Simulation summary

We ran DFT-PBE on N substituting for O (2-fold site) in PbTiO3 (Cmm2) (under +1% of biaxial strain in the (110) plane, 1 in 18) and found that its total spin magnetic moment of the cell is 1 μB and its maximum local spin moment is 0.447 μB.
We ran DFT-PBEsol on a (11-20)-oriented hexagonal silicon carbide surface (P6<sub>3</sub>/mmc, No. 194) (4.3 Å slab) and found that its work function Φ is 5.69 eV. Experimentally, SiC (phase not stated) has a work function of 3.5 eV (effective Richardson value, thermionic emission).
When a (001)-oriented orthorhombic ordered Mg<sub>0.8</sub>Zn<sub>0.2</sub>O surface (Immm, No. 71) (7.5 Å slab) is calculated with DFT-PBE, the E<sub>surf</sub> is 2.17 J/m².
We ran DFT-PBEsol on the (010) surface of NbW (Cmmm) (11.4 Å film) (remark: doubtful: it includes the strain energy of another functional's geometry) and found that its E<sub>surf</sub> is 3.03 J/m².
When Zn substituting for Mn in gamma-HMnO2 (P21/c) (12.5% Zn) is calculated with DFT-PBEsol (remark: not the ground state), the total spin magnetic moment of the cell is 27 μB and the maximum local spin moment is 3.681 μB.
When the (010) surface of Hf3Zr2N5 (Immm) (4.5 Å film) is calculated with DFT (LDA), the work function Φ is 2.48 eV.
We ran DFT-HSE06 on a (11-20)-oriented rhombohedral ordered LiCl<sub>0.6</sub>Br<sub>0.4</sub> surface (R-3m, No. 166) (7.2 Å slab) and found that its calculated bandgap is 5.85 eV.
When a (10-10)-oriented trigonal SrCa<sub>2</sub>F<sub>6</sub> surface (P-3m1, No. 164) (6.8 Å slab) is calculated with PW91 (remark: doubtful: it includes the strain energy of another functional's geometry), the E<sub>surf</sub> is 0.79 J/m².
When a sheet of Pb2SeS is calculated with DFT-r2SCAN, the E<sub>vac</sub> − E<sub>CBM</sub> is 2.79 eV.
We ran DFT-PBEsol on a (111) film of ordered Mg<sub>0.75</sub>Cd<sub>0.25</sub> (approx. thickness 13 Å, Sn instead of the outermost Cd) (remark: doubtful) and found that its DOS within ~0.2 eV of E<sub>F</sub> is 0.354 states/eV per atom.
We ran rev-vdW-DF2 on Ta substituting for W in hexagonal WSnSe<sub>4</sub> (P-6m2, No. 187) (1 in every 4 substituted) and found that its DOS within ~0.4 eV of E<sub>F</sub> is 0.376 states/eV per atom.
We ran DFT-r2SCAN on epsilon-FeSi-type nickel monosilicide and found that its atomic volume is 11.1 Å³/atom. In experiments on NiSi (Pnma), the volume is 12.15 Å³/atom (diffraction).
We ran DFT-PBEsol on YScO3 (Pnma) and found that its atomic volume is 12.1 Å³/atom.
We ran DFT-r2SCAN on rhombohedral B<sub>2</sub>NP (R3m, No. 160) (remark: doubtful: it includes the strain energy of another functional's geometry) and found that its enthalpy of formation is -0.34 eV/atom.
We ran DFT-PBE on a (001)-oriented surface of hübnerite (manganese tungstate) (5.0 Å slab) (remark: doubtful: it includes the strain energy of another functional's geometry) and found that its E<sub>surf</sub> is 0.70 J/m².
We ran DFT-PBE on a neutral Co vacancy in a sheet of cobalt chloride (periodic cell with 36 atoms) and found that its calculated energy of the lowest unoccupied state relative to the highest occupied state is 0.037 eV.
When Si substituting for B in RbMgBO3 (P63/mmc) (1 in 6) is calculated with DFT-PBEsol, the energy of substitution is 1.58 eV.
We ran DFT-PBE on Al substituting for Si in hexagonal MoSiC<sub>2</sub> (P6<sub>3</sub>mc, No. 186) (1 in every 8 substituted) and found that its energy of substitution is 0.23 eV.
We ran RPBE on a neutral O vacancy in rutile tin dioxide (periodic cell with 24 atoms) and found that its calculated max. energy gap near E<sub>F</sub> is 1.125 eV and its calculated energy of the lowest unoccupied state relative to the highest occupied state is 1.125 eV. Measurements on SnO2 (P42/mnm) find a band gap of 3.6 eV (n-type).
We ran DFT-r2SCAN on hexagonal ordered Mg<sub>1.5</sub>Zn<sub>0.5</sub>In (P-62m, No. 189) and found that its enthalpy of formation is -0.04 eV/atom.
When hexagonal TaNb<sub>4</sub>VN<sub>6</sub> (P-6, No. 174) is calculated with BLYP, the enthalpy of formation is -1.28 eV/atom.
When a sheet of rhombohedral cadmium chloride (R-3m, No. 166) (1-layer) is calculated with DFT-r2SCAN, the ionization potential (IP) is 8.38 eV.
When a (11-20)-oriented rhombohedral SnGeSTe surface (R3m, No. 160) (8.3 Å slab) is calculated with DFT-HSE06, the calculated bandgap is 1.09 eV.
We ran vdW-DF-C09 on a sheet of hexagonal TaSSe (P6<sub>3</sub>mc, No. 186) (1-layer) (remark: doubtful) and found that its work function Φ is 5.81 eV.
When orthorhombic Na<sub>2</sub>LiAg<sub>2</sub>F<sub>5</sub> (Imm2, No. 44) is calculated with DFT-PBE, the calculated density is 4.484 g/cc, the mean nearest-neighbour distance is 2.284 Å, the lattice constant a is 3.231 Å, the b is 4.825 Å, the c-axis lattice parameter is 17.28 Å and the mean separation ⟨d⟩ between sodium and its 6 closest neighbors is 2.379 Å.
We ran EAM (force field) on monoclinic Ni<sub>3</sub>Al<sub>4</sub> (C2/m, No. 12) and found that its atomic volume is 13.9 Å³/atom.
We ran SevenNet-l3i5 (machine-learned potential) on orthorhombic LaTaN<sub>2</sub>F<sub>2</sub> (Cmc2<sub>1</sub>, No. 36) and found that its bulk elastic modulus is 75 GPa.
We ran DFT-PBEsol on the (110) surface of Ni2CuZn3 (P4/mmm) (5.7 Å film) (remark: doubtful) and found that its DOS within ~0.2 eV of E<sub>F</sub> is 0.434 states/eV per atom.
We ran DFT-PBE on neutral Zn on the P site in tetragonal Pt<sub>5</sub>ZnP (P4/mmm, No. 123) (28-atom host supercell, chemical potentials taken from the elemental phases) and found that its formation enthalpy is 1.85 eV.
We ran DFT-PBE on orthorhombic Hf<sub>3</sub>SnSi<sub>2</sub>Ge<sub>2</sub>O<sub>16</sub> (Pmm2, No. 25) and found that its enthalpy of formation is -2.41 eV/atom.
When AuBe5-type ZrNi5 (F-43m) is calculated with DFT-PBEsol, the maximum local spin moment is 0.218 μB.
When a (100)-oriented orthorhombic HfTiN surface (Pmn2<sub>1</sub>, No. 31) (6.3 Å slab) is calculated with PET-MAD-S 1.6 (machine-learned potential), the E<sub>surf</sub> is 2.61 J/m².